CoMnAs in P4/nmm, +2% (001) biaxial strain by GGA-PBE → magnetic moment 1.08 μB/atom
SnSi4C in P3m1, +1.6% (0001) biaxial strain by r²SCAN → volume 19.3 Å³/atom
GaAg2Tb in Fm-3m by PET-OMat-S (machine-learned potential) (remark: without LO-TO splitting) → highest zone-center phonon 133 cm-1
WHf4Si5 in R-3m, at 3 gigapascals by GGA-PBEsol → volume 17.5 Å³/atom
GaIn2As3 in Imm2 by GGA-PBE → lowest optical phonon at the zone centre (negative if imaginary) 50.47 cm⁻¹
La4Y2O9 in C2/m, -1.5% biaxial strain in the (100) plane by r²SCAN → volume 15.2 Å³/atom
cubic SrTiO3 in Pm-3m, +0.5% uniaxial strain along [001] by r²SCAN → computed band gap 2.31 eV [observed: unstrained SrTiO3 (Pm-3m): band gap = 3.2 eV (powder, photoelectrochemical photocurrent spectrum)]
BiZr6Sb in P-6m2 by PET-OMat-S (machine-learned potential) → formation energy -0.28 eV/atom
Ni2PtRuSi4 in Pm, +3% [100] uniaxial strain by PET-MAD-S 1.6 (machine-learned potential) → energy relative to the unstrained cell 2.738 meV/atom, uniaxial stress, positive in tension 2.197 GPa
Cd2Sn2SeTe3 in Pmm2, +2.4% [001] uniaxial strain by rev-vdW-DF2 → computed band gap 0.00 eV
Ga3Sc2YN6 in C2/m by GGA-PBE (remark: doubtful: it includes the strain energy of another functional's geometry) → formation energy -0.78 eV/atom
Nb2VCN2 in I4mm by MACE-MPA-0 (machine-learned potential) (remark: without LO-TO splitting) → highest zone-center phonon 551 cm-1
TiHfSr2O6 in Fm-3m, -3.6% [001] uniaxial strain by SevenNet-0+D3(BJ) (machine-learned potential) → volume 12.7 Å³/atom
hafnium titanate in P21, +2% [001] uniaxial strain by r²SCAN → computed band gap 2.98 eV [observed: HfTiO4 (orthorhombic, Pbcn): optical gap = 3.42 eV (film, annealed, indirect allowed transition, XPS Hf:Ti 0.38:0.62, optical absorption)]
Ni2MnFe in P3m1, lattice parameters set to FePtNi2 values by GGA-PBE → mean distance to the nearest neighbour 2.555 Å, mean distance from the Mn site to its 12 nearest neighbours 2.633 Å
Pb3F5I in Cmc21, at 1.5 GPa by HSE06 → computed smallest direct gap 4.646 eV
Nb4Ta3ZrN8 in P3m1, at 3 gigapascals by r²SCAN → lattice constant a 2.975 Å, lattice constant c 22.33 Å, density 10.84 g/cm³, mean distance to the nearest neighbour 2.201 Å, shortest distance from Nb to its first shell of neighbours 2.171 Å, longest distance from Nb to its first shell of neighbours 2.225 Å
NbNa2PO6 in R32 by GGA-PBEsol (remark: doubtful) → hole mass (harmonic mean over directions) 1.846 m_e
stannic sulfide in Fd-3m by GGA-PBE → bulk modulus 37 GPa [observed: SnS2 (P-3m1): bulk modulus = 27.9 GPa]
Ti3S2Se4 in P-3m1 by rev-vdW-DF2 → computed band gap 0.00 eV
Sn2Ge5Si in R3m, -3% (0001) biaxial strain by SCAN → density of states within about 0.2 eV of the Fermi level 0.212 states/eV per atom
NbSiC2 in P3m1 by r²SCAN → volume 12.2 Å³/atom
Ga2In2P3Sb in Pm by SevenNet-0 (machine-learned potential) → shear modulus (Hill average) 20.37 GPa, Young's modulus (Hill average) 53.87 GPa
tetragonal copper cadmium germanium selenide, -2.4% (001) biaxial strain by PBEsol0 → computed smallest direct gap 1.173 eV [observed: unstrained Cu2CdGeSe4 (α, stannite type, I-42m): band gap = 1.2 eV]
3R-copper indium oxide, +2.25% (0001) biaxial strain by PW91 → volume 14.9 Å³/atom [observed: unstrained CuInO2 (R-3m): volume = 13.60 Å³/atom (diffraction)]
Au3Cu3Sn5In in P3m1 by r²SCAN → formation energy -0.08 eV/atom
ZnCdPb6Se8 in P2/m, +3% (001) biaxial strain by RPBE → computed smallest direct gap 0.818 eV
Ni2Rh3La2C4 in Fmmm by GGA-PBE → volume 13.2 Å³/atom
MgAgAs-type PtTiGe by GGA-PBEsol → volume 17.3 Å³/atom
NbLiNCl in P-6m2, biaxially strained by +2.4% in the (0001) plane, cell otherwise fixed by r²SCAN+D3(BJ) → density of states within about 0.2 eV of the Fermi level 0.512 states/eV per atom, energy relative to the unstrained cell 16.65 meV/atom, mean in-plane stress, positive in tension 8.205 GPa
TiGe2N4 in R3m by GGA-PBE → volume 10.6 Å³/atom
B2 CdAu in Pm-3m, +1.6% (001) biaxial strain by GGA-PBEsol → lowest optical phonon at the zone centre (negative if imaginary) 117.6 cm⁻¹